Computed values

PBEsol run on CuInSb in P3m1 finished: formation energy per atom = 0.10 eV per atom
HSE06 run on ordered Mg1.5Zn0.5OS in C2 finished: Zn–neighbour distance averaged over the 2 closest atoms = 2.030 Å, Mg–neighbour distance averaged over the 2 closest atoms = 1.994 Å
LDA run on CsBi2F7 in Cmmm, at 5 GPa finished: calculated minimum direct band gap = 3.712 eV
PET-OMat-S (machine-learned potential) run on Ba2IrZnO6 in Fm-3m, +2% biaxial strain in the (001) plane, other dimensions held (remark: not the ground state) finished: strain energy per atom = 8.804 meV per atom, average in-plane stress (σxx + σyy)/2 (tensile > 0) = 4.771 GPa
r2SCAN+D3(BJ) run on ZrSn2S4Se2 in P3m1 (remark: without LO-TO splitting) finished: ω_max(Γ) = 349 cm^-1
PET-OMat-S+D3(BJ) (machine-learned potential) run on elpasolite Cs2LiYCl6 in Fm-3m finished: volume = 28.4 Å^3/atom [measured: volume 28.82 Å³/atom (diffraction)]
LAK run on tetragonal ZrO2, +1% uniaxial strain along [100] finished: volume = 11.7 Å^3/atom [measured: unstrained ZrO2 (P42/nmc): volume 11.16 Å³/atom (diffraction)]
r2SCAN+D3(BJ)-ATM run on ZnGeO3 in Amm2, +2.4% uniaxial strain along [010], other dimensions held finished: static k value = 6.7